DFT results

| crystal | symmetry | case | theory | remark | theoretical bandgap energy [eV] | lab value |
|---|---|---|---|---|---|---|
| orthorhombic ordered Mg<sub>0.75</sub>Zn<sub>0.25</sub>O | No. 65 | - | HSE06 | - | 4.9 | - |
| W4S7Se | P3m1 | at 2 GPa | HSE06@PBE | - | 1.1 | - |
| trigonal Al<sub>2</sub>GaSb<sub>3</sub> | No. 156 | +2.4% uniaxial deformation along [0001], cell otherwise fixed | HSE06@PBE | - | 0.8 | - |
| hexagonal V<sub>3</sub>Al<sub>3</sub>N<sub>8</sub> | No. 174 | - | PBE | doubtful: so small a gap may close between the k-points | 0.0 | - |
| hexagonal LaCl3 | P63/m | - | HSE06 | - | 5.6 | band gap = 7.0 eV |
| trigonal ordered Hf<sub>0.25</sub>Zr<sub>0.75</sub>N | No. 164 | pressurized to 12 GPa | PBE | - | 0.0 | - |
| trigonal ordered AlP<sub>0.5</sub>As<sub>0.5</sub> | No. 156 | (0001) biaxial strain, ε = +1.2% | HSE06@PBE | - | 2.4 | - |
| hexagonal InTeCl | No. 186 | - | PBE0@PBE | - | 1.9 | - |
| ordered PbSe0.25S0.25Te0.5 | No. 123 | - | WC | doubtful: the gap is so narrow that the bands may be crossed or inverted | 0.0 | - |
| orthorhombic SnTi<sub>2</sub>O<sub>6</sub> | No. 21 | at the lattice parameters of SnGe<sub>2</sub>O<sub>6</sub> | MS2 | - | 4.2 | - |
| tetragonal ordered In<sub>0.75</sub>Ga<sub>0.25</sub>P | No. 97 | pressurized to 0.5 GPa | PBE | - | 0.0 | In0.75Ga0.25P (P63mc): band gap = 1.6 eV (nanostructure, 10 K, photoluminescence assigned to band-to-band emission) |
| trigonal Al<sub>2</sub>NP | No. 156 | - | HSEsol | - | 0.3 | - |
| rutile TaO<sub>2</sub> | - | - | vdW-DF-cx | - | 0.0 | TaO2 (P42/mnm): band gap = 0.3 eV (film, spectroscopic ellipsometry) |
| orthorhombic InSb | No. 59 | -3% uniaxial deformation along [010] | PBEsol | - | 0.0 | unstrained InSb (zincblende, F-43m): band gap = 0.18 eV (298 K) |
| trigonal PbGe<sub>3</sub> | No. 156 | - | LDA | - | 0.0 | - |
| ScGe2SbS5 | P3m1 | - | r2SCANh | - | 1.2 | - |
| monoclinic Hf<sub>3</sub>Si<sub>3</sub>N<sub>8</sub> | No. 5 | - | GLLB-SC | - | 3.7 | - |
| monoclinic InSe | C2/m | +2.25% biaxial strain in the (010) plane | LDA | - | 0.4 | unstrained InSe (phase not stated): band gap = 1.2 eV (direct, bulk) |
| monoclinic Hf<sub>3</sub>GeO<sub>8</sub> | No. 8 | - | r2SCAN | - | 3.5 | - |
| trigonal Zn<sub>2</sub>Cd<sub>2</sub>S<sub>3</sub>Se | No. 156 | +2.4% uniaxial deformation along [1-100] | HSE06@PBE | - | 1.6 | - |
| Sn3PtSe8 | C2/m | -1% biaxial strain in the (001) plane | LDA | - | 0.3 | - |
| ZrNbMo2N4 | P2/m | -1.5% biaxial strain in the (001) plane | PBE | - | 0.0 | - |
| PbCsBrCl<sub>2</sub> perovskite | No. 123 | +0.75% uniaxial deformation along [001] | LDA (VWN) | - | 1.5 | unstrained PbCsBrCl2 (alloy, Pnma): band gap = 2.88 eV |
| SnGeSi4O12 | C2 | -2% biaxial strain in the (001) plane | revPBE+D3 | - | 3.7 | - |
| rhombohedral RuNi | No. 166 | +3.6% biaxial (0001) strain at constant perpendicular cell length | r2SCAN | - | 0.0 | - |
| hexagonal AlInS<sub>3</sub> | No. 194 | -0.5% uniaxial deformation along [11-20] | HSE06@PBE | doubtful: the k-points may have missed a band edge, or a crossing of bands | 2.2 | - |
| orthorhombic SiO<sub>2</sub> | No. 46 | [001]–[100] shear strain: +4.5% | HSE06@PBE | - | 7.3 | unstrained SiO2 (α-quartz, P3121): band gap = 8.9 eV |
| monoclinic NiAs<sub>2</sub> | No. 15 | +3% uniaxial deformation along [001] | PBEsol | doubtful: the gap is so narrow that the bands may be crossed or inverted | 0.0 | unstrained NiAs2 (β, rammelsbergite, marcasite type, Pnnm): band gap = 0.05 eV (ceramic, thermal gap, approximate, from data at 400-500 K, resistivity vs temperature) |
| rock-salt ZrN | Fm-3m | +0.75% biaxial strain in the (001) plane | r2SCAN | - | 0.0 | unstrained ZrN (Fm-3m): band gap = 0 eV (a metal, no gap) |
| BaSrTi2O6 | Imm2 | -1.2% uniaxial strain along [100] | PBEsol | - | 2.0 | Ba0.5Sr0.5TiO3 (alloy, Pm-3m): optical gap = 3.05 eV (film, spin-coated at 5500 rpm on Si(100), annealed 850 C, reflectance Tauc plot) |
| rhombohedral ordered Ga<sub>0.5</sub>Al<sub>1.5</sub>O<sub>3</sub> | No. 148 | R-3 ordered phase, 50% dissimilar pairs | HSE06@PBE | - | 6.4 | Ga0.5Al1.5O3 (alloy, R-3c): band gap = 7.88 eV (film, XPS energy-loss onset) |
| tetragonal TaBiPb<sub>2</sub>O<sub>6</sub> | No. 123 | pressurized to 6 GPa | r2SCAN | - | 0.0 | - |